Computed values

Calculations on the (1 1 0) face of NbVN₂ (space group Cmc2₁) (7.9 Å slab) with r2SCAN+SOC yield a WF of 2.8 eV. Calculations on the (10-11) surface of Fe2O3 (space group R-3c) (5.8 Å film) with vdW-DF-C09 yield a WF of 5.1 eV. Measurements on Fe2O3 (γ, spinel type, Fd-3m) find a work function of 3.9 eV. Calculations on the (11-20) surface of L11 PtPd (space group R-3m) (5.5 Å film) with revPBE yield a WF of 5.1 eV. With DFT (PBE), we obtain for the (0 0 1) face of VO₂(R) (4.3 Å slab) a WF of 4.9 eV. As measured, VO2 (P21/c) has a work function of 4.81 eV. With BLYP, we obtain for the (112̄0) face of hexagonal close-packed Ag (4.3 Å slab) a WF of 4.1 eV. In experiments on Ag (Fm-3m), the work function is 4.74 eV. Calculations on the (1 0 0) face of SnPdAg₂ (space group Pmmn) (7.0 Å slab) with DFT (PBEsol) yield a WF of 4.6 eV. With r2SCAN+rVV10, we obtain for a 2D slab of SnGe₃SSe₃ (space group R3m) (1 layer thick) (remark: doubtful) a WF of 5.3 eV. With DFT (PBEsol), we obtain for the (0001) face of Fe₃Re (space group P6₃/mmc) (8.1 Å slab) a WF of 5.0 eV. Calculations on the (100) surface of HfWO4 (space group Cmmm) (10.2 Å film) with DFT (PBE) yield a WF of 4.7 eV. With DFT (PBEsol), we obtain for the (112̄0) face of Si₂CGe (space group R3m) (5.0 Å slab) a WF of 4.9 eV. Calculations on the (0001) face of GaMoSi (space group P3₂12) (8.8 Å slab) with RPBE yield a WF of 4.0 eV. Calculations on the (0 1 0) face of B₂NAs (space group C2/m) (3.9 Å slab) with DFT (r2SCAN) yield a WF of 4.9 eV. With DFT (PBE), we obtain for a thin (001)-oriented layer of CaSi (≈8-Å-thick layer) a WF of 3.4 eV. Calculations on the (0001) face of Te (space group P3₁21) (8.0 Å slab) with PW91+SOC yield a WF of 4.6 eV. When Te (P3121) is measured, the work function is 4.95 eV. With DFT (PBEsol), we obtain for a thin (001)-oriented layer of TaC (≈11-Å-thick layer) a WF of 3.7 eV. With DFT (PBE), we obtain for the (1 0 0) face of Ni₃Pt (space group C2/m) (8.5 Å slab) a WF of 5.2 eV. With SCAN, we obtain for the (1 1 0) face of CuAsN₂ (space group I4̄2d) (4.8 Å slab) a WF of 5.3 eV. With DFT (r2SCAN), we obtain for the (112̄0) face of Mo₂MnMgN₄ (space group P3̄m1) (7.1 Å slab) a WF of 4.2 eV. With DFT (PBEsol), we obtain for the (0 0 1) face of AgTa (space group P4/nmm) (18.1 Å slab) a WF of 4.7 eV. Calculations on a thin (110)-oriented layer of Mg₂Si (ca. 11 Å thick, outermost magnesium exchanged for lead) with DFT (PBE) yield a WF of 3.4 eV. With DFT (PBEsol), we obtain for a (110) film of Nb (about 12 Å thick, with Ag for the outermost Nb) a WF of 4.2 eV. Calculations on the (100) surface of Ta2AsP (space group Imm2) (8.4 Å film) with DFT (LDA) yield a WF of 5.0 eV. Calculations on the (112̄0) face of WC-type MoP (8.0 Å slab) with RPBE yield a WF of 4.4 eV. Calculations on the (101̄0) face of anti-CdI2-type Ti₂O (12.8 Å slab) with DFT (PBE) yield a WF of 3.6 eV.